Computed values

When a 2D sheet of SeTe2 (space group P63mc, #186) (2-layer stack) is calculated with HSE06+D3(BJ) (remark: doubtful), the ionisation energy is 6.0 eV. When the (0 1 0) face of Ge2SeSnTe2 (space group Cm, #8) (t_film = 8.3 Å) is calculated with LDA, the ionisation energy is 4.7 eV. We ran HSE06 on the (0001) face of scandium sesquitelluride (Sc2Te3) (space group R-3c, #167) (t_film = 6.6 Å) and found that its ionisation energy is 5.2 eV. When the (0 0 1) face of AsIrTe (space group P21/c, #14) (t_film = 12.4 Å) is calculated with LDA, the ionisation energy is 5.0 eV. When the (111) surface of ceria (CeO2) (space group Fm-3m) (9.3 Å film) is calculated with PBEsol, the ionisation energy is 6.3 eV. In the lab, CeO2 (Fm-3m) shows an ionisation energy of 7.7 eV (film, (111) face, photoelectron spectroscopy). When a (001)-oriented slab of F8Ni2Pt (approximately 8 Å thick, indexed in the ordered unit cell, with H on the outermost F sites) is calculated with HISS, the ionisation energy is 8.8 eV. We ran LDA on a 2D sheet of AlGaS3 (space group Cmc21, #36) (2-layer stack) and found that its ionisation energy is 6.8 eV. When the (100) surface of Pb3O4 (space group Pbam) (17.0 Å film) is calculated with HISS, the ionisation energy is 6.9 eV. We ran v2-sregTM on the (1 0 0) face of Br2Cl4Cs2Te (space group I4/mmm, #139) (t_film = 3.8 Å) and found that its ionisation energy is 6.3 eV. When the (11-20) face of LiNbO3-type magnesium titanium trioxide (space group R3c, #161) (t_film = 5.1 Å) is calculated with LDA, the ionisation energy is 7.0 eV. When the (001) surface of beta-PbO2 (space group P42/mnm) (8.5 Å film) is calculated with r²SCAN, the ionisation energy is 6.8 eV. We ran HSE06 on the (1 1 0) face of Br5InTl4 (space group I4/m, #87) (t_film = 7.3 Å) and found that its ionisation energy is 5.4 eV. When the (010) surface of Ca2MgO3 (space group Immm) (11.6 Å film) is calculated with PBEsol, the ionisation energy is 4.3 eV. When the (1 0 0) face of Ca4PbTe5 (space group I4/mmm, #139) (t_film = 9.0 Å) is calculated with r2SCAN+rVV10, the ionisation energy is 4.7 eV. We ran PBEsol on the (1 0 1) face of Br2Cl4K2Mn (space group I4/mmm, #139) (t_film = 5.7 Å) and found that its ionisation energy is 6.4 eV. When the (1 0 0) face of ordered Ga0.2Al0.8P0.8As0.2 (space group Imm2, #44) (t_film = 3.9 Å) is calculated with TASK, the ionisation energy is 6.2 eV.